Computed values

Ge$_{4}$Si (No. 12), Ga$_{\mathrm{Ge}}$ (site 4 of 4), substitution level 1/24 by PBE (remark: doubtful) => substitution energy 0.1 eV
Zr$_{5}$CN$_{4}$ (No. 12), (100) facet, 14.0 Å slab by WC => electron work function 3.2 eV
GaAlN$_{2}$, (11-20) thin film, roughly 8 angstroms thick by HSE06@PBE => calculated min. direct gap 3.279 eV
α-PbO2-type titanium dioxide by PBE => volume 10 Å³ per atom; vs measured: TiO2 (P42/mnm): volume 10.41 Å³/atom (diffraction)
Hf$_{2}$TeSe$_{3}$, isolated sheet by CHGNet 0.3.0 (machine-learned potential) => average in-plane Young's modulus Y$_{2D}$ 22.24 N/m
Cd2Zn2S3Te (Pmm2), neutral Zn vacancy (next to 2 S and 2 Te), 32-atom cell, from the pure elements by SevenNet-l3i5 (machine-learned potential) => formation enthalpy 1.8 eV
HfTi$_{3}$O$_{8}$ (No. 65), neutral V$_{\mathrm{O}}$ (site 3 of 3), 24-atom supercell by r2SCAN (remark: doubtful) => net spin magnetisation per cell 2 Bohr magnetons, highest spin moment of any atom 0.344 Bohr magnetons
orthorhombic PtSi (Pnma), (001) surface, 11.8 Å film by PBEsol => electron work function 4.8 eV; vs measured: PtSi (Pnma): work function 5.4 eV (approximate mid-value of reported values)
wurtzite CdS (P63mc), (10-10) surface, 10.7 Å film by PBEsol => ionization potential (IP) 5.9 eV; vs measured: CdS (P63mc): ionisation energy 7.21 eV
orthorhombic calcium zirconate by SevenNet-0 (machine-learned potential) => volume 13 Å³ per atom; vs measured: volume 12.87 Å³/atom (diffraction)
γ-gallium selenide, isolated sheet, N = 2 layers by HSE06@PBE => electron affinity 3.7 eV; vs measured: GaSe (phase not stated): electron affinity 3.35 eV
In$_{2}$PAs (No. 31), Se$_{\mathrm{As}}$, substitution level 1/8 by LDA (remark: doubtful: it includes the strain energy of another functional's geometry) => substitution energy -0.1 eV